Simulation summary

## Li2SiF6 [P-31m]
PET-MAD-S 1.6 (machine-learned potential) results
cell volume per atom: 9.0 Å^3/atom

## palladium silicide (Pd2Si) [P-62m, No. 189]
HSE06 hybrid DFT results
cell volume per atom: 14.0 Å^3/atom
expt.: volume = 13.94 Å³/atom (diffraction)

## PbBe4SSe4 [I-4m2, No. 119]
r2SCAN meta-GGA results
cell volume per atom: 19.8 Å^3/atom

## CsHO [Cmc2_1, No. 36]
DFT-LDA results
cell volume per atom: 16.5 Å^3/atom

## TiIrCoAl [F-43m, No. 216], at 4 GPa
GGA-PBEsol results
cell volume per atom: 12.9 Å^3/atom

## beta-magnesium silicide
DFT-LDA results
cell volume per atom: 20.5 Å^3/atom
expt.: volume = 21.34 Å³/atom (diffraction)

## ordered In0.8Ga0.2P0.6Sb0.4 [R3m, No. 160], at 4 GPa
MACE-MPA-0 (machine-learned potential) results
cell volume per atom: 27.3 Å^3/atom

## ordered Sn0.25Si0.75 [R-3m, No. 166], -1.5% biaxial strain parallel to (0001)
r2SCAN meta-GGA results
cell volume per atom: 23.0 Å^3/atom

## ordered In0.5Al0.25Ga0.25As0.5Sb0.5 [Pm, No. 6], +1.5% biaxial strain parallel to (001)
DFT-LDA results
cell volume per atom: 28.2 Å^3/atom

## NbNiSn [P6_3/mmc, No. 194]
PET-OMat-S (machine-learned potential) results
cell volume per atom: 16.6 Å^3/atom

## BaRh3B2 [P6/mmm], -2% biaxial strain in the (0001) plane
SevenNet-0 (machine-learned potential) results
cell volume per atom: 14.3 Å^3/atom

## gold (Au)
DFT-LDA results
cell volume per atom: 16.6 Å^3/atom
expt.: volume = 16.96 Å³/atom (diffraction)

## Mn2FeNi [Pmm2], at 6 GPa
LAK results
cell volume per atom: 10.4 Å^3/atom

## zinc-blende AlP [F-43m]
WC results
cell volume per atom: 20.6 Å^3/atom

## MgZnGeO4 [Imma]
SevenNet-l3i5 (machine-learned potential) results
cell volume per atom: 10.6 Å^3/atom

## LiMn3S4F2 [P-3m1, No. 164]
r²SCAN+rVV10 results
cell volume per atom: 15.8 Å^3/atom

## CsCdAs [P4/nmm, No. 129]
GGA-PBEsol results
cell volume per atom: 30.6 Å^3/atom

## RbZnP [P6_3/mmc, No. 194]
r2SCAN meta-GGA results
cell volume per atom: 26.1 Å^3/atom

## Li2HfI6 [R-3, No. 148]
HSE06+D3 results
cell volume per atom: 34.9 Å^3/atom

## AuAlS2 [I-42d, No. 122]
HSE06 hybrid DFT results
cell volume per atom: 20.8 Å^3/atom

## beta-cristobalite silica [I-42d, No. 122], +4.5% biaxial strain parallel to (100)
WC results
cell volume per atom: 17.3 Å^3/atom
expt.: unstrained SiO2 (P3221): volume = 12.56 Å³/atom (298 K, diffraction)

## BaNbAuAs2 [I-4m2, No. 119]
AM05 results
cell volume per atom: 23.2 Å^3/atom

## LaNb2Ir2 [Fmmm, No. 69]
GGA-PBEsol results
cell volume per atom: 20.7 Å^3/atom

## VAgSi2 [P4/mmm, No. 123]
PET-OMAD-S (machine-learned potential) results
cell volume per atom: 14.2 Å^3/atom